First-principles data

PBEsol gives the (10-10) surface plane of CdI2-type RhTe₂ (t_film = 10.2 Å) an electron work function of 4.8 eV.

r²SCAN gives the (110) surface plane of calcium cadmium oxide (Ca₃CdO₄) (P4/mmm) (t_film = 4.8 Å) (remark: doubtful: it includes the strain energy of another functional's geometry) a specific surface energy of 0.7 J/m².

LAK predicts that the (110) surface plane of zinc-blende AlSb (t_film = 6.5 Å) has an electron affinity (EA) of 4.5 eV. Experiment gives it an electron affinity of 3.6 eV (single crystal, (110) face, 300 K).

LDA predicts that the neutral zinc vacancy (V_Zn) in ordered Mg₀.₅Zn₀.₅O (P-4m2) (simulation box of 32 atoms) has a calculated maximum bandgap in the neighbourhood of the Fermi energy of 2.234 eV and a calculated energy separation between the highest filled and lowest empty states of 0.000 eV. Measurements on Mg0.5Zn0.5O (alloy) find a band gap of 4.5 eV (film, metastable solid solution).

r²SCAN predicts that nickel-site copper (Cu_Ni) (9-fold site) in Y-Ni-Al compound YNiAl (P31m) (1-in-9 replacement) has a density of electronic states g(E) within roughly 0.4 eV on either side of the Fermi level of 0.677 states/eV per atom.

WC predicts that the (010) surface plane of ordered Mg₀.₄Hg₀.₄Zn₀.₂Te (Cm) (t_film = 9.0 Å) (remark: doubtful: it includes the strain energy of another functional's geometry) has a specific surface energy of 0.3 J/m².

revPBE predicts that neutral hydrogen at an interstitial site (Hᵢ) in chromium fluoride (CrF₃) (R-3c) (simulation box of 32 atoms) has a total spin moment m_s of the cell of 25 μB and a max. atomic spin moment m_s of 2.512 μB.

PBE+D3(BJ) gives zinc-site aluminum (Al_Zn) in B3 ZnO (1-in-16 replacement) (remark: doubtful: it includes the strain energy of another functional's geometry) a substitution energy E_sub of -2.7 eV.

PBE gives AuCu3-type LaSn₃ a formation enthalpy of -0.6 eV per atom. In the lab, it shows a formation enthalpy of -243 kJ/mol (give or take 0.021, by direct calorimetry).

SevenNet-l3i5 (machine-learned potential) predicts that yttrium scandium indium nitride (YSc₄In₃N₈) (Pm) has a formation enthalpy of -1.1 eV per atom.

HSE06@PBE gives a sheet of PbCdTe2 (R3m) (2 layers) a calculated minimum direct band gap of 1.298 eV.

PBE gives silicon-site antimony (Sb_Si) (next to 4 Ni) in cobalt nickel silicide (CoNi₃Si₈) (Pmmm) (1-in-16 replacement) (remark: doubtful: it includes the strain energy of another functional's geometry) a substitution energy E_sub of 2.1 eV.

PBEsol gives HfZrGa (Ima2) a density of electronic states g(E) within roughly 0.4 eV on either side of the Fermi level of 0.955 states/eV per atom and a Zr₂Ga–Hf₂Ga mixing energy (I4/mcm endmembers as reference) of 2.675 meV atom⁻¹.

PBEsol gives the (110) surface of SnGe (F-43m) (11.0 Å film, hydrogen-capped) an electron affinity (EA) of 4.1 eV.

PBEsol+D3 gives CuAu-I ordered In₀.₅Ga₀.₅As (P-4m2) an atomic volume of 25 Å^3/atom.

PBEsol predicts that ruthenium nickel germanide (RuNiGe₂) (P2₁) has a lattice parameter a of 4.700 angstrom, a b-axis length of 4.760 angstrom, a unit-cell edge length c of 4.740 angstrom, a mass density of 9.553 g/cm3, a ⟨d_NN⟩ of 2.424 angstrom and a cell angle beta (conventional cell) of 90.09 deg.

r²SCAN gives lanthanum zinc lead silicide (La₂Zn₆Pb₃Si) (P-6m2) a mass density of 8.095 g/cm3, a ⟨d_NN⟩ of 2.821 angstrom, a lattice parameter a of 5.903 angstrom, a unit-cell edge length c of 8.971 angstrom, an average nearest-neighbor distance around Si (CN = 6) of 2.626 angstrom and an average nearest-neighbor distance around Pb (CN = 6) of 2.884 angstrom.

PBE+D3(BJ) predicts that a sheet of TaNI (P3m1) (2 layers) has a density of electronic states g(E) within roughly 0.2 eV on either side of the Fermi level of 0.610 states/eV per atom.

WC gives the Fe-Ni compound FeNi₃ (Fm-3m) (remark: doubtful: the cell and its end members may not have kept one structure) a ΔE_mix vs. Im-3m Fe and Im-3m Ni of -58.12 meV atom⁻¹.

PBE predicts that IrPt₃GeSi₃ (Pm) has a lattice parameter a of 5.612 angstrom, a b-axis length of 3.633 angstrom, a unit-cell edge length c of 6.065 angstrom and a cell angle beta (conventional cell) of 90.42 deg.

PET-OMAD-S (machine-learned potential) predicts that IrCu (R-3m) has an atomic volume of 13 Å^3/atom.

PBEsol gives the (010) surface plane of ordered GaP₀.₂₅As₀.₇₅ (Cm) (t_film = 10.1 Å) an electron affinity (EA) of 4.3 eV.

HSE06 predicts that Hf3ZrS8 (P2/m) has a calculated bandgap of 1.5 eV.

PBE predicts that the (11-20) surface of Ca2PI (R-3m) (12.9 Å film) has an ionization potential of 3.9 eV.

PBE gives aluminum-site germanium (Ge_Al) in zinc-blende AlN (1-in-27 replacement) (remark: doubtful) a total spin moment m_s of the cell of 0.407 μB and a max. atomic spin moment m_s of 0.003 μB.

r2SCAN+D3(BJ) gives neutral phosphorus on the arsenic site (P_As) in ordered In₀.₅Al₀.₅P₀.₇₅As₀.₂₅ (Pm) (relative to the pure elements, supercell of 32 atoms) (remark: doubtful: it includes the strain energy of another functional's geometry) a defect formation enthalpy ΔH_f of -0.2 eV.

WC gives the (11-20) surface plane of indium gallium arsenide (InGa₂As₃) (P3m1) (t_film = 6.3 Å) an ionization potential of 5.0 eV.

r2SCAN+rVV10+SOC predicts that the Au-Cu-Sn compound AuCuSn₂ (P-3m1) has a density of electronic states g(E) within roughly 0.2 eV on either side of the Fermi level of 0.299 states/eV per atom and a Fermi velocity averaged over the Fermi surface of 11.56 10⁵ m/s.

LAK gives carbon-site phosphorus (P_C) in hafnium carbide (HfC) (I4/mmm) (biaxial ε_∥ = +1% on (001), 25% P) a density of electronic states g(E) within roughly 0.4 eV on either side of the Fermi level of 0.167 states/eV per atom.

HSE06 gives the (11-20) surface plane of ordered Cd₀.₅Hg₀.₅S₀.₅Te₀.₅ (R3m) (t_film = 8.7 Å) an ionization potential of 5.8 eV.

LDA gives ordered In₀.₅Ga₀.₅Se (R3m) (remark: doubtful: it includes the strain energy of another functional's geometry) a formation enthalpy of -0.5 eV per atom.

HSE06@PBE predicts that W2S3Se (Pm) has a calculated bandgap of 1.5 eV.